Calculated properties

When YGaAlN3 (space group Cm) is calculated with PBE, the electron effective mass is 0.22 electron masses.
We ran PBEsol on a neutral vacant S site in NbMoSSe3 (space group P3m1) (cell size N_atoms = 24) (remark: doubtful) and found that its density of states within about 0.4 eV of the Fermi level is 0.283 states/eV per atom.
When SnPb3Ge4 (space group Amm2) is calculated with PBE, the formation energy is 0.2 eV per atom.
We ran HSE06@PBE on the (0001) surface of GaAlO3 (space group R-3) (4.5 Å film) and found that its calculated band gap is 4.4 eV. Measurements on GaAlO3 (alloy, R-3c) find a band gap of 6.45 eV (film, XPS energy-loss onset).
When the (11-20) surface of Cd3S2Se (space group P3m1) (8.5 Å film) is calculated with PBEsol, the calculated band gap is 1.5 eV.
When the (110) surface of D03 Fe3Ga (space group Fm-3m) (4.0 Å film) is calculated with PBEsol, the surface energy is 2.2 J/m².
We ran r2SCAN on a (001)-oriented marcasite-type NiAs2 surface (film thickness 5.4 Å) and found that its surface energy is 1.2 J/m².
When the (11-20) surface of L11 PtCu (space group R-3m) (9.6 Å film) is calculated with PET-MAD-S 1.6 (machine-learned potential), the surface energy is 2.2 J/m².
When K2AuP (space group Cmcm) is calculated with PBEsol, the calculated band gap is 0.8 eV.
We ran r2SCAN on a (100)-oriented Ag2NiSn surface (space group P4/nmm) (film thickness 8.4 Å) and found that its density of states within about 0.2 eV of the Fermi level is 0.422 states/eV per atom.
When ThGeO4 (space group I41/amd) is calculated with rVV10 (remark: doubtful: it includes the strain energy of another functional's geometry), the formation energy is -2.9 eV per atom.
When Cl on the O site (site 1 of 2) in Cs3TaO8 (space group I-42m) (1 of 16 replaced) is calculated with PBE0@PBE, the calculated gap between filled and empty levels is 3.520 eV, the net spin moment of the cell is 1 μB and the largest spin moment on one atom is 0.308 μB.
When neutral interstitial Ge in Si6C5Ge (space group Pmm2) (cell size N_atoms = 48) is calculated with PBEsol, the density of states within about 0.4 eV of the Fermi level is 0.103 states/eV per atom.
When a neutral Li antisite on the Mg site in Li2MgAg4Zn (space group R-3m) (cell size N_atoms = 32) is calculated with PBE, the mean outward shift of the defect site's first shell of neighbours is -0.029 Å and the largest shift of a host atom is 0.064 Å.
We ran EAM (force field) on CoPd2Ni2 (space group I4mm) and found that its volume is 13 Å³ per atom.
We ran rev-vdW-DF2 on a neutral vacant Te site in 2H-WTe2 (W-rich chemical potentials, 24 atoms per supercell, biaxial ε_∥ = +2.4% in (0001)) and found that its formation energy is 3.2 eV.